Q: What does PBE give for La2NiZn10 [I4/mmm]?
A: The a is 4.304 Å and the c lattice constant is 26.38 Å.

Q: What does PBEsol give for HZO [Pmmn]?
A: The a is 3.569 Å, the b is 3.569 Å, the c lattice constant is 10.31 Å, the calculated density is 8.440 g/cc, the mean nearest-neighbour distance is 2.067 Å and the minimum distance from Zr to its nearest neighbors is 2.072 Å.

Q: What does PBEsol give for GaAlAs2 [P-4m2] (-4.5% (001) biaxial strain)?
A: The a is 3.835 Å, the c lattice constant is 11.79 Å, the calculated density is 4.724 g/cc, the mean nearest-neighbour distance is 2.417 Å, the minimum distance from Al to its nearest neighbors is 2.421 Å and the longest Al–neighbour distance in the first coordination sphere is 2.423 Å.

In experiments on unstrained Ga2S3 (monoclinic, wurtzite superstructure, Cc), the density is 3.77 g/cm³.
Task: estimate the PBE result for gallium(III) sulfide [R-3c] (+3.6% (0001) biaxial strain).
Answer: a 6.432 Å, c lattice constant 16.45 Å, calculated density 3.984 g/cc, mean nearest-neighbour distance 2.471 Å, minimum distance from Ga to its nearest neighbors 2.471 Å and longest Ga–neighbour distance in the first coordination sphere 2.597 Å

Task: estimate the PBE+D3(BJ) result for W2Mo2S7Se [Pm] (-1% (001) biaxial strain).
Answer: a 5.435 Å, b 3.138 Å, c lattice constant 12.33 Å, calculated density 6.890 g/cc, mean nearest-neighbour distance 2.406 Å and minimum distance from Se to its nearest neighbors 2.513 Å

Q: What does PBE give for Ga2Al3As4Sb [R3m]?
A: The a is 4.125 Å, the c lattice constant is 50.57 Å, the calculated density is 4.292 g/cc and the mean nearest-neighbour distance is 2.502 Å.

Task: estimate the PBE+U result for HoEuNi8B2 [P6/mmm].
Answer: a 5.024 Å and c lattice constant 6.898 Å

Measurements on Fe2C (Pnnm) find a = 4.318 Å (nanostructure, quoted experiment, on the paper's own axes). Measurements on Fe2C (phase not stated) find a density of 7.16 g/cm³ (X-ray density).
Task: estimate the PBEsol result for diiron carbide [Pnnm] (spins antiparallel between neighbouring (100) planes).
Answer: a 4.393 Å, b 4.332 Å, c lattice constant 2.806 Å, calculated density 7.693 g/cc and mean nearest-neighbour distance 1.888 Å

Task: estimate the rev-vdW-DF2 result for Co2PCl [R3m] (at p = 2 GPa).
Answer: a 3.399 Å, c lattice constant 18.92 Å, calculated density 4.848 g/cc, mean nearest-neighbour distance 2.194 Å, minimum distance from Cl to its nearest neighbors 2.320 Å and longest Cl–neighbour distance in the first coordination sphere 2.320 Å

Task: estimate the r2SCAN result for VPdGe [P4/nmm].
Answer: a 3.669 Å, c lattice constant 6.619 Å, calculated density 8.570 g/cc and mean nearest-neighbour distance 2.585 Å

Task: estimate the PBE result for WMoN2 [P-3m1] (+2% (0001) biaxial strain).
Answer: a 2.915 Å, c lattice constant 5.681 Å, calculated density 12.23 g/cc, mean nearest-neighbour distance 2.198 Å, minimum distance from Mo to its nearest neighbors 2.210 Å and longest Mo–neighbour distance in the first coordination sphere 2.210 Å

Q: What does PBE+D3(BJ) give for Sn2Ge2SSe7 [Cm]?
A: The a is 24.59 Å, the b is 3.701 Å, the c lattice constant is 6.414 Å, the calculated density is 5.683 g/cc, the mean nearest-neighbour distance is 2.584 Å and the lattice angle β of the conventional cell is 104.5 degrees.